Calculated properties

ZrTiO4 in Pmc21, Cl substituting for O (next to 1 Ti and 2 Zr), 1 in 16
functional: DFT (PBEsol)
unit cell dimension a: 3.800 Å
b lattice parameter: 9.551 Å
unit cell dimension c: 6.003 Å
average bond length at the dopant site (3 nearest neighbors): 2.712 Å
change in cell volume per atom: -1.360 %

ordered Si0.25Ge0.75 in P-4m2, no. 115
functional: GFN1-xTB (tight binding)
average volume per atom: 23.7 Å³ per atom

InSb3Te6 in Cm, no. 8
functional: r2SCAN+rVV10
remark: doubtful
density of states N(E) averaged over approximately EF ± 0.2 eV: 0.062 states/eV per atom

rock-salt PbSe
functional: DFT (PBEsol)
average volume per atom: 28.4 Å³ per atom
lab value: volume 28.71 Å³/atom (diffraction)

InGaScAl3N6 in Cm, no. 8
functional: DFT (PBEsol)
density ρ: 4.572 g cm⁻³
average nearest-neighbor distance ⟨dNN⟩: 1.930 Å
unit cell dimension a: 11.93 Å
b lattice parameter: 3.240 Å
unit cell dimension c: 7.623 Å
conventional unit cell angle β: 103.5 degrees

ordered InP0.4As0.2Sb0.4(010) surface in Cm, no. 8, 8.7 Å thick layer
functional: HSE03
theoretical smallest direct gap: 1.425 eV

CoPtNi, (001) film, about 13 Å thick ({0001} on the underlying hexagonal axes), with Au for the outermost Pt
functional: DFT (PBE)
magnetic moment per atom: 0.88 μ_B/atom

minrecordite CaZnC2O6, Ga dopant on a C site, 1 out of 8
functional: r2SCAN+D3(BJ)
remark: doubtful: the cell isn't fully relaxed
net spin magnetic moment per cell: 1 μ_B
maximum local spin moment: 0.160 μ_B

HfSn3O8 in C2/m, no. 12
functional: HSE06@PBE
theoretical largest spacing between adjacent energy levels near the Fermi level: 3.708 eV
theoretical HOMO-LUMO gap: 3.708 eV

rock-salt HfC(001) surface in Fm-3m, no. 225, 16.1 Å thick layer
functional: DFT-LDA
density of states N(E) averaged over approximately EF ± 0.2 eV: 0.133 states/eV per atom

Ge2BiSbTe5(010) surface in Cm, no. 8, 12.1 Å thick layer
functional: PET-MAD-S 1.6 (machine-learned potential)
specific surface energy: 0.09 J m⁻²

LiFeN(11-20) surface in P6_3mc, no. 186, 8.8 Å thick layer
functional: BLYP
remark: doubtful
vacuum work function: 3.16 eV

AuLi3 in Fm-3m, Ag substituting for Au, 1 in 8
functional: PW91
energy of substitution: 1.03 eV

ordered MgSn0.5Ge0.5O2 in Pm, no. 6
functional: DFT (PBE)
average volume per atom: 15.6 Å³ per atom

B31 NiSi(001) surface, 11.2 Å thick layer
functional: DFT (PBE)
density of states N(E) averaged over approximately EF ± 0.2 eV: 0.393 states/eV per atom

HfZrO4 in P-421m, neutral Hf vacancy, 24-atom cell
functional: DFT (r2SCAN)
theoretical largest spacing between adjacent energy levels near the Fermi level: 3.157 eV
theoretical HOMO-LUMO gap: 0.440 eV

B20 CoSi in P2_13, no. 198, neutral Co vacancy, simulation box of 32 atoms
functional: DFT (PBEsol)
mean outward NN displacement Δr around the defect: -0.033 Å
largest displacement magnitude among host-lattice atoms: 0.088 Å

BN in P-6m2, no. 187, two-dimensional crystal, 2L
functional: DFT (PBE)
theoretical bandgap energy: 4.42 eV
lab value: BN (P-6m2): optical gap 5.83 eV (film, 1 layer, UV-vis absorption)

fcc Al(311) surface, 8.5 Å thick layer
functional: r2SCAN+D3(BJ)
density of states N(E) averaged over approximately EF ± 0.2 eV: 0.428 states/eV per atom

anti-CdI2-type Ti2O(10-10) surface, 7.7 Å thick layer
functional: DFT (PBE)
density of states N(E) averaged over approximately EF ± 0.2 eV: 1.420 states/eV per atom

InGaN2 in Cm, (010) surface, 5.0 Å film
functional: PW91
remark: doubtful: it includes the strain energy of another functional's geometry
specific surface energy: 1.47 J m⁻²

ordered Al0.25Ga0.75P in P-43m, no. 215
functional: DFT (PBEsol)
average volume per atom: 20.2 Å³ per atom

diamond cubic Si in Fd-3m, (111) surface, 18.9 Å film, hydrogen-capped
functional: RPBE
theoretical bandgap energy: 0.98 eV
lab value: bulk Si (diamond cubic, Fd-3m): band gap 1.12 eV (300 K, absorptance spectroscopy with Tauc analysis)

ordered W0.25Mo0.75S2 in Pmm2, no. 25
functional: HSEsol
theoretical largest spacing between adjacent energy levels near the Fermi level: 1.272 eV
theoretical HOMO-LUMO gap: 1.272 eV